Relaxed structures from a DFT study of Cu on As's site in As2Te3 (C2/m)

They can include metastable forms and reference structures, such as a clean host or a free molecule. Learned potentials proposed many of the starting structures, and made any amorphous part.

A periodic cell (19 As, 1 Cu and 30 Te atoms), relaxed in HSE06:
50
Lattice="-0.8559 0 9.9521 7.3066 -10.0542 0.0239 7.3066 10.0542 0.0239" pbc="T T T"
Te 5.47 -2.098 0.296
Te 5.472 2.1 0.302
Te 5.372 -6.078 0.416
Te 5.373 6.078 0.418
Te 12.705 0 0.527
As 3.015 -2.051 1.42
As 3.018 2.05 1.422
As 10.047 -3.917 1.478
As 10.2 0.004 1.49
As 10.051 3.924 1.485
Te 7.338 0 2.484
Te 7.418 -4.001 2.639
Te 7.419 4.002 2.641
Te 7.628 -8.028 2.898
Te 7.628 8.025 2.896
Te 3.809 -0.004 3.37
Te 3.811 -4.078 3.457
Te 10.713 -1.99 3.513
Te 10.718 1.985 3.51
Te 3.812 4.071 3.461
As 8.168 -1.977 4.091
As 8.172 1.977 4.09
As 1.339 -0.002 4.259
As 8.751 6.278 4.547
As 8.752 -6.284 4.552
As 4.967 -2.114 5.501
As 4.963 2.112 5.487
As 5.27 -6.066 5.77
As 5.27 6.064 5.77
As 12.785 -0.003 5.902
Te 2.507 -2.1 6.442
Te 2.509 2.092 6.441
Te 10.136 -3.924 6.704
Te 10.314 -0.003 6.65
Te 10.137 3.921 6.705
Te 6.186 -3.97 7.083
Te 5.655 -0.002 7.134
Te 6.187 3.964 7.073
Te 6.359 -8.002 7.346
Te 6.362 8 7.348
As 10.943 1.964 8.65
As 3.61 -4.218 8.663
As 10.946 -1.965 8.652
As 3.614 4.218 8.663
Cu 3.814 0.002 8.799
Te 8.428 -1.977 9.634
Te 8.428 1.976 9.636
Te 8.414 -5.993 9.706
Te 1.451 -0.006 9.651
Te 8.409 5.985 9.703

A periodic cell (19 As, 1 Cu and 30 Te atoms, charge +1, net moment 1 μB), relaxed in HSE06 with forces of up to 0.11 eV/Å left:
50
Lattice="-0.8559 0 9.9521 7.3066 -10.0542 0.0239 7.3066 10.0542 0.0239" pbc="T T T"
Te 5.478 -2.055 0.322
Te 5.288 -6.07 0.448
Te 5.353 6.115 0.428
Te 5.578 2.073 0.494
Te 12.704 -0.006 0.559
As 10.032 3.852 1.336
As 10.091 -3.927 1.483
As 3.036 -1.976 1.458
As 10.189 -0.035 1.504
As 2.993 2.095 1.5
Te 7.078 3.672 2.298
Te 7.314 -0.169 2.514
Te 7.403 -4.05 2.693
Te 7.614 -8 2.854
Te 7.642 8.064 2.96
Te 3.792 0.024 3.4
Te 3.897 -4.044 3.481
Te 10.787 -1.984 3.525
Te 10.592 2.002 3.527
Te 3.722 4.127 3.468
As 8.044 1.877 4.014
As 8.242 -2.032 4.154
As 1.321 0.073 4.288
As 8.656 -6.191 4.509
As 8.841 6.348 4.595
As 5.024 -2.173 5.412
As 5.006 2.136 5.561
As 5.3 -6.086 5.788
As 5.362 6.101 5.813
As 12.842 0.001 5.922
Te 2.563 -2.077 6.441
Te 2.533 2.141 6.484
Te 10.335 0.014 6.625
Te 10.193 -3.934 6.731
Te 10.153 3.92 6.705
Te 6.205 -3.983 7.072
Te 5.686 0.038 7.119
Te 6.227 4.001 7.126
Te 6.386 -8.006 7.384
Te 6.408 8.024 7.401
As 3.563 -4.215 8.601
As 10.941 -1.908 8.647
Cu 3.705 -0.086 8.619
As 10.99 1.926 8.633
As 3.588 4.285 8.621
Te 8.431 -1.961 9.608
Te 8.456 1.918 9.569
Te 8.423 -5.981 9.725
Te 1.451 0.045 9.692
Te 8.401 6.02 9.666

A periodic cell (19 As, 1 Cu and 30 Te atoms, charge +2), relaxed in DD-RSH-CAM:
50
Lattice="-0.8559 0 9.9521 7.3066 -10.0542 0.0239 7.3066 10.0542 0.0239" pbc="T T T"
Te 5.284 -1.814 0.169
Te 5.311 -6.015 0.371
Te 5.455 6.117 0.45
Te 12.768 -0.023 0.464
Te 5.671 2.162 0.707
As 10.055 3.841 1.303
As 10.218 -3.94 1.436
As 2.882 -1.873 1.404
As 10.25 -0.05 1.479
As 2.977 2.181 1.529
Te 7.173 3.73 2.49
Te 7.517 -7.989 2.612
Te 7.404 -0.181 2.584
Te 7.404 -3.999 2.652
Te 7.547 8.082 2.947
Te 3.911 -4.021 3.43
Te 3.677 0.05 3.413
Te 10.76 1.998 3.471
Te 3.562 4.063 3.483
Te 10.891 -2.059 3.575
As 8.216 1.851 4.086
As 8.351 -6.034 4.226
As 8.357 -2.058 4.219
As 1.192 0.139 4.218
As 8.796 6.313 4.506
As 4.963 -2.263 5.293
As 5.22 -6.11 5.709
As 5.24 2.125 5.715
As 12.817 -0.019 5.847
As 5.513 6.053 5.836
Te 2.493 -2.145 6.342
Te 10.323 -0.024 6.618
Te 10.319 -4.09 6.687
Te 2.814 1.949 6.746
Te 10.063 3.913 6.685
Te 6.139 -4.005 7.002
Te 5.719 0.025 7.235
Te 6.345 -8.001 7.3
Te 6.388 4.013 7.298
Te 6.452 8.041 7.38
Cu 3.472 0.013 8.433
As 3.473 -4.183 8.507
As 10.996 -1.958 8.594
As 11.025 1.927 8.588
As 3.735 4.19 8.664
Te 8.475 -1.991 9.605
Te 8.471 1.849 9.599
Te 8.495 -5.962 9.663
Te 1.205 0.033 9.653
Te 8.32 5.997 9.665

A periodic cell (19 As, 1 Cu and 30 Te atoms, charge +1, net moment 1 μB), relaxed in DD-RSH-CAM with forces of up to 0.13 eV/Å left:
50
Lattice="-0.8559 0 9.9521 7.3066 -10.0542 0.0239 7.3066 10.0542 0.0239" pbc="T T T"
Te 5.354 -1.909 0.167
Te 5.304 -6.081 0.423
Te 5.412 6.118 0.434
Te 12.732 -0.019 0.525
Te 5.642 2.172 0.585
As 10.021 3.79 1.319
As 10.166 -3.95 1.442
As 2.945 -1.881 1.388
As 10.196 -0.073 1.457
As 2.967 2.172 1.51
Te 7.124 3.707 2.376
Te 7.305 -0.198 2.473
Te 7.397 -4.074 2.654
Te 7.584 -8.004 2.773
Te 7.637 8.101 2.97
Te 3.798 0.039 3.39
Te 3.621 4.113 3.448
Te 3.925 -4.042 3.484
Te 10.796 -2.026 3.535
Te 10.628 1.969 3.505
As 8.073 1.827 4.018
As 8.247 -2.045 4.148
As 8.459 -6.03 4.33
As 1.345 0.121 4.318
As 8.813 6.322 4.537
As 5.006 -2.214 5.339
As 5.236 -6.086 5.727
As 5.136 2.088 5.666
As 12.918 -0.017 5.915
As 5.539 6.093 5.862
Te 2.543 -2.129 6.389
Te 10.391 -0.013 6.569
Te 2.679 2.05 6.627
Te 10.327 -3.983 6.658
Te 10.092 3.895 6.697
Te 6.17 -4.006 7.032
Te 5.737 0.019 7.193
Te 6.333 3.99 7.255
Te 6.383 -7.983 7.359
Te 6.492 8.037 7.48
Cu 3.463 0.012 8.387
As 3.545 -4.197 8.599
As 10.988 -1.925 8.612
As 11.015 1.928 8.576
As 3.682 4.236 8.608
Te 8.45 1.855 9.543
Te 8.446 -1.993 9.559
Te 8.463 -5.98 9.662
Te 1.228 0.052 9.687
Te 8.353 6.001 9.681

A periodic cell (19 As, 1 Cu and 30 Te atoms), relaxed in DD-RSH-CAM:
50
Lattice="-0.8559 0 9.9521 7.3066 -10.0542 0.0239 7.3066 10.0542 0.0239" pbc="T T T"
Te 5.363 -6.075 0.395
Te 5.525 -2.163 0.366
Te 5.517 2.171 0.366
Te 5.36 6.07 0.388
Te 12.714 -0.004 0.514
As 3.013 -2.038 1.416
As 2.998 2.05 1.414
As 10.038 3.933 1.45
As 10.036 -3.942 1.455
As 10.189 0 1.493
Te 7.358 -0.012 2.544
Te 7.423 -4.043 2.698
Te 7.406 4.021 2.676
Te 7.615 -8.034 2.885
Te 7.624 8.031 2.886
Te 3.84 0 3.372
Te 3.83 -4.082 3.456
Te 10.771 -2.001 3.488
Te 10.767 2.003 3.497
Te 3.809 4.088 3.451
As 8.228 -2.002 4.138
As 8.221 1.993 4.128
As 1.36 0.003 4.278
As 8.727 -6.261 4.536
As 8.742 6.263 4.535
As 4.959 -2.103 5.485
As 4.95 2.095 5.484
As 5.251 -6.052 5.744
As 5.247 6.053 5.742
As 12.749 -0.002 5.887
Te 2.493 -2.096 6.467
Te 2.49 2.087 6.466
Te 10.26 -0.001 6.625
Te 10.103 -3.938 6.688
Te 10.112 3.941 6.698
Te 6.168 -3.967 7.098
Te 5.75 0.004 7.081
Te 6.159 3.965 7.096
Te 6.318 7.998 7.35
Te 6.317 -8.004 7.351
As 3.608 -4.182 8.634
As 10.925 -1.965 8.638
As 10.932 1.962 8.638
As 3.596 4.182 8.62
Cu 3.982 -0.002 8.904
Te 8.382 -1.965 9.636
Te 1.5 -0.002 9.606
Te 8.385 1.973 9.633
Te 8.372 -6.015 9.692
Te 8.381 6.013 9.691

A periodic cell (19 As, 1 Cu and 30 Te atoms, charge -1, net moment 1 μB), relaxed in DD-RSH-CAM with forces of up to 0.13 eV/Å left:
50
Lattice="-0.8559 0 9.9521 7.3066 -10.0542 0.0239 7.3066 10.0542 0.0239" pbc="T T T"
Te 5.512 -2.152 0.324
Te 5.505 2.148 0.325
Te 5.363 -6.093 0.378
Te 5.36 6.089 0.378
Te 12.662 -0.003 0.5
As 3.004 -2.034 1.37
As 10.112 -0.003 1.438
As 2.997 2.029 1.371
As 10.037 -3.958 1.466
As 10.042 3.95 1.46
Te 7.328 -0.005 2.507
Te 7.461 -4.098 2.717
Te 7.459 4.091 2.712
Te 7.643 -8.042 2.896
Te 7.646 8.033 2.895
Te 3.862 -0.004 3.344
Te 3.823 -4.095 3.407
Te 10.747 -1.975 3.449
Te 10.748 1.971 3.449
Te 3.817 4.091 3.407
As 8.214 -1.995 4.107
As 8.213 1.99 4.104
As 1.394 -0.004 4.285
As 8.758 -6.25 4.531
As 8.763 6.242 4.528
As 4.984 -2.074 5.497
As 4.979 2.07 5.494
As 5.255 -6.053 5.735
As 5.25 6.049 5.736
As 12.761 -0.006 5.877
Te 2.529 -2.079 6.469
Te 2.526 2.071 6.467
Te 10.264 -0.003 6.583
Te 10.105 -3.936 6.65
Te 10.112 3.931 6.652
Te 6.183 -3.969 7.086
Te 5.81 -0.001 7.07
Te 6.175 3.963 7.085
Te 6.329 -8.011 7.343
Te 6.331 8 7.344
As 3.62 -4.185 8.618
As 10.901 -1.969 8.626
As 10.905 1.963 8.623
As 3.614 4.18 8.62
Cu 4.004 -0.004 8.889
Te 8.36 -1.994 9.584
Te 1.492 -0.005 9.575
Te 8.362 1.991 9.582
Te 8.388 -6.024 9.672
Te 8.394 6.017 9.668

A periodic cell (19 As, 1 Cu and 30 Te atoms, charge -2), relaxed in DD-RSH-CAM:
50
Lattice="-0.8559 0 9.9521 7.3066 -10.0542 0.0239 7.3066 10.0542 0.0239" pbc="T T T"
Te 5.358 -6.096 0.378
Te 5.504 -2.152 0.356
Te 5.501 2.152 0.359
Te 5.358 6.098 0.383
Te 12.624 0.001 0.507
As 2.965 -1.994 1.32
As 2.963 1.988 1.32
As 10.064 0 1.418
As 10.025 -3.992 1.496
As 10.027 3.992 1.493
Te 7.316 0 2.523
Te 7.478 -4.11 2.728
Te 7.479 4.11 2.728
Te 7.632 -8.039 2.906
Te 7.634 8.037 2.906
Te 3.855 -0.001 3.311
Te 3.808 -4.092 3.364
Te 10.744 -1.957 3.424
Te 10.746 1.956 3.421
Te 3.806 4.091 3.365
As 8.223 -1.999 4.107
As 8.225 2 4.107
As 1.399 0 4.288
As 8.778 -6.25 4.537
As 8.78 6.246 4.537
As 5.008 -2.067 5.497
As 5.006 2.071 5.495
As 5.282 -6.067 5.763
As 5.279 6.063 5.761
As 12.778 -0.004 5.899
Te 2.559 -2.072 6.446
Te 2.558 2.072 6.446
Te 10.128 -3.938 6.63
Te 10.272 -0.002 6.558
Te 10.131 3.935 6.627
Te 6.197 -3.955 7.092
Te 5.778 0.001 7.063
Te 6.195 3.952 7.092
Te 6.344 -8.015 7.377
Te 6.346 8.008 7.375
As 3.64 -4.162 8.646
As 10.862 -1.972 8.636
As 10.862 1.969 8.633
As 3.639 4.162 8.653
Cu 4.056 0.001 8.969
Te 1.41 -0.003 9.521
Te 8.329 -2.005 9.564
Te 8.329 2.003 9.565
Te 8.39 6.018 9.649
Te 8.389 -6.02 9.653

A periodic cell (19 As, 1 Cu and 30 Te atoms, net moment 2 μB), relaxed in DD-RSH-CAM:
50
Lattice="-0.8559 0 9.9521 7.3066 -10.0542 0.0239 7.3066 10.0542 0.0239" pbc="T T T"
Te 5.373 -6.084 0.402
Te 5.507 -2.12 0.38
Te 5.511 2.12 0.38
Te 5.377 6.084 0.404
Te 12.689 0 0.533
As 2.963 -2.035 1.406
As 2.969 2.036 1.411
As 10.079 -3.941 1.464
As 10.141 0.003 1.455
As 10.077 3.943 1.467
Te 7.325 0 2.525
Te 7.423 -4.034 2.683
Te 7.424 4.036 2.692
Te 7.619 -8.027 2.899
Te 7.617 8.025 2.896
Te 3.817 -4.086 3.411
Te 3.829 -0.006 3.372
Te 3.824 4.082 3.419
Te 10.75 -1.981 3.51
Te 10.756 1.979 3.507
As 8.205 -1.978 4.126
As 8.211 1.975 4.125
As 1.355 -0.003 4.297
As 8.751 -6.221 4.503
As 8.745 6.214 4.498
As 4.975 -2.085 5.506
As 4.972 2.084 5.494
As 5.283 -6.056 5.769
As 5.285 6.053 5.772
As 12.791 0 5.895
Te 2.508 -2.11 6.476
Te 2.508 2.102 6.475
Te 10.294 -0.001 6.605
Te 10.136 -3.938 6.684
Te 10.138 3.937 6.689
Te 6.19 -3.957 7.113
Te 5.722 0 7.101
Te 6.193 3.949 7.107
Te 6.343 -7.998 7.367
Te 6.349 7.998 7.366
As 3.623 -4.176 8.63
As 10.942 -1.955 8.639
As 10.936 1.953 8.64
As 3.626 4.178 8.63
Cu 3.801 0.001 8.807
Te 8.395 -1.99 9.615
Te 1.334 -0.001 9.648
Te 8.391 1.983 9.611
Te 8.397 -6.004 9.689
Te 8.393 5.996 9.685

A periodic cell (19 As, 1 Cu and 30 Te atoms), relaxed in DD-RSH-CAM:
50
Lattice="-0.8559 0 9.9521 7.3066 -10.0542 0.0239 7.3066 10.0542 0.0239" pbc="T T T"
Te 5.493 -2.113 0.328
Te 5.495 2.118 0.336
Te 5.376 -6.068 0.4
Te 5.378 6.068 0.402
Te 12.723 0 0.513
As 2.99 -2.052 1.426
As 2.99 2.053 1.43
As 10.058 -3.937 1.468
As 10.186 0.004 1.468
As 10.064 3.939 1.474
Te 7.345 -0.003 2.501
Te 7.418 -4.042 2.675
Te 7.415 4.037 2.671
Te 7.622 -8.026 2.894
Te 7.622 8.024 2.891
Te 3.825 -0.004 3.389
Te 3.811 -4.094 3.455
Te 10.741 -1.999 3.506
Te 10.747 1.996 3.504
Te 3.809 4.092 3.459
As 8.193 -1.995 4.113
As 8.197 1.992 4.109
As 1.349 -0.001 4.297
As 8.72 -6.236 4.532
As 8.719 6.229 4.523
As 4.959 -2.097 5.498
As 4.954 2.093 5.484
As 5.285 -6.05 5.766
As 5.285 6.049 5.769
As 12.796 -0.003 5.904
Te 2.498 -2.103 6.462
Te 2.499 2.094 6.461
Te 10.304 -0.002 6.617
Te 10.13 -3.938 6.682
Te 10.134 3.938 6.686
Te 6.189 -3.958 7.112
Te 5.675 -0.001 7.134
Te 6.191 3.95 7.102
Te 6.358 -7.996 7.366
Te 6.362 7.994 7.369
As 3.627 -4.173 8.635
As 10.95 -1.968 8.631
As 10.948 1.966 8.63
As 3.628 4.175 8.632
Cu 3.799 0.001 8.799
Te 8.408 -1.969 9.617
Te 8.408 1.971 9.616
Te 8.394 -6.012 9.694
Te 1.405 -0.004 9.655
Te 8.391 6.004 9.691

A periodic cell (19 As, 1 Cu and 30 Te atoms, charge +1, net moment 1 μB), relaxed in DD-RSH-CAM:
50
Lattice="-0.8559 0 9.9521 7.3066 -10.0542 0.0239 7.3066 10.0542 0.0239" pbc="T T T"
Te 5.312 -6.077 0.443
Te 5.513 -2.081 0.357
Te 5.367 6.119 0.425
Te 5.591 2.09 0.496
Te 12.718 -0.005 0.565
As 10.032 3.859 1.341
As 10.086 -3.924 1.474
As 3.021 -1.99 1.459
As 10.181 -0.027 1.499
As 2.966 2.097 1.501
Te 7.086 3.715 2.317
Te 7.3 -0.154 2.502
Te 7.393 -4.056 2.688
Te 7.611 -8.002 2.853
Te 7.649 8.051 2.946
Te 3.806 0.021 3.406
Te 3.9 -4.055 3.475
Te 10.774 -1.989 3.542
Te 3.728 4.128 3.475
Te 10.589 2.01 3.55
As 8.031 1.891 4.031
As 8.217 -2.029 4.161
As 1.326 0.064 4.304
As 8.643 -6.178 4.51
As 8.832 6.322 4.59
As 5.021 -2.149 5.407
As 4.994 2.117 5.538
As 5.31 -6.069 5.776
As 5.371 6.092 5.802
As 12.87 0.002 5.913
Te 2.543 -2.086 6.437
Te 2.51 2.134 6.482
Te 10.35 0.013 6.601
Te 10.192 -3.937 6.72
Te 10.155 3.928 6.701
Te 6.205 -3.968 7.087
Te 5.706 0.026 7.107
Te 6.223 3.985 7.132
Te 6.395 -7.996 7.392
Te 6.414 8.015 7.416
As 3.589 -4.197 8.599
As 10.953 -1.912 8.634
Cu 3.698 -0.092 8.625
As 11.006 1.93 8.627
As 3.608 4.262 8.618
Te 8.418 -1.952 9.602
Te 8.449 1.914 9.564
Te 8.408 -5.981 9.716
Te 1.408 0.04 9.703
Te 8.391 6.023 9.663

A periodic cell (20 As and 30 Te atoms), relaxed in HSE06:
50
Lattice="-0.8559 0 9.9521 7.3066 -10.0542 0.0239 7.3066 10.0542 0.0239" pbc="T T T"
Te 5.39 -2.01 0.248
Te 5.284 -6.048 0.328
Te 5.376 2.055 0.325
Te 5.353 6.034 0.407
Te 12.656 -0.042 0.465
As 10.011 3.891 1.339
As 10.146 -4.012 1.403
As 2.953 -1.847 1.366
As 2.84 2.076 1.352
As 10.154 -0.073 1.474
Te 7.367 -4.052 2.63
Te 7.363 -0.018 2.587
Te 7.5 -8.054 2.739
Te 7.518 4.105 2.828
Te 7.577 8.048 2.938
Te 3.713 0.055 3.325
Te 10.77 -2.033 3.441
Te 10.828 1.938 3.402
Te 3.573 4.054 3.37
Te 3.818 -4.049 3.487
As 8.26 -2.014 4.11
As 8.336 1.971 4.141
As 8.407 -6.012 4.169
As 1.275 0.04 4.264
As 8.684 6.168 4.46
As 4.902 -2.277 5.414
As 5.147 -6.137 5.72
As 5.331 2.055 5.796
As 12.667 -0.042 5.893
As 5.446 6.041 5.876
Te 2.555 -2.056 6.512
Te 10.247 -3.996 6.587
Te 10.182 -0.049 6.635
Te 2.852 2.068 6.577
Te 10.015 3.905 6.664
Te 6.109 -4.059 7.016
Te 6.146 -0.061 7.119
Te 6.246 -8.053 7.312
Te 6.322 4.019 7.364
Te 6.349 8.044 7.407
As 3.456 -4.153 8.54
As 3.717 0.114 8.535
As 3.583 4.095 8.535
As 10.875 -2.011 8.611
As 10.885 1.933 8.629
Te 8.374 -6.006 9.579
Te 8.362 -2.035 9.577
Te 1.096 0.021 9.638
Te 8.341 1.934 9.63
Te 8.319 6.01 9.694
